In the lab, NiBr2 (R-3m) shows a volume of 24.21 Å³/atom (diffraction). CHGNet 0.3.0+D3(BJ) (machine-learned potential) predicts that nickel(II) bromide (NiBr2) (R-3m, No. 166) has a cell volume per atom of 21.9 Å^3/atom.